Calculated properties

Formula  Space group  Case  Functional  Remark  Result  expt.
Bi₂BrLuO₄  #123  -  PBEsol  -  elastic stiffness constant C33 85.91 GPa; elastic stiffness constant C44 30.04 GPa; Hill-averaged Poisson ratio 0.263; longitudinal sound velocity vl (polycrystalline) 3.843 km/s; transverse elastic wave velocity in the polycrystal 2.178 km/s; Debye temperature from elastic constants 282.1 K  -
CsCl-type ruthenium monoaluminide  -  sheared by +1.5% between the [110] and [001] axes  PBEsol  -  computed electronic band gap 0.00 eV  unstrained RuAl (Pm-3m): band gap = 0 eV (metallic, no gap)
hcp elemental magnesium  #194  under biaxial strain of +0.5% in the (0001) plane  PBEsol  -  out-of-plane strain ε⊥ for the (0001) orientation -0.225 %  -
3C-carborundum  -  -  PBE  -  electron band mass 0.29 mₑ  electron mass = 0.31 m_e (zincblende)
BLuSe₃  #167  -  PBEsol  -  directional harmonic mean hole mass ⟨1/mh*⟩⁻¹ 0.446 mₑ; Hill-averaged shear modulus GH 24.28 GPa; VRH-averaged elastic modulus E 64.25 GPa; elastic stiffness constant C11 111.5 GPa; elastic stiffness constant C12 54.85 GPa  -
HfPdRuSi₂  #119  -  PBEsol  without LO-TO splitting  maximum zone-center phonon frequency (no LO-TO splitting) 559 1/cm  -
Ni3Si  Pm-3m  -0.8% uniaxial strain along [111]  PBEsol  -  lowest q = 0 optical phonon frequency ν_opt (minus sign if imaginary) 208.8 1/cm  -
fluorite cadmium difluoride  -  at a pressure of 10 GPa  GW (G0W0@PBE)  -  computed electronic band gap 5.95 eV  CdF2 (Fm-3m) at ambient pressure: band gap = 8.0 eV (approximate value)
half-Heusler NiSbY  -  -1.5% [001] uniaxial strain  HSEsol  -  computed lowest direct band-gap energy E_dir 1.600 eV  -
AlRu₃  #225  in the unit cell of Cu₃Al  r2SCAN  -  magnetization M 0.36 Bohr magnetons per atom  -
GeHfNi  #216  -  GW (G0W0@PBE)  -  computed lowest direct band-gap energy E_dir 2.032 eV  -
rock-salt LaTe  Fm-3m  at 4.5 GPa  PBEsol  -  electronic mean free path ℓ at 300 K 7.026 nm  -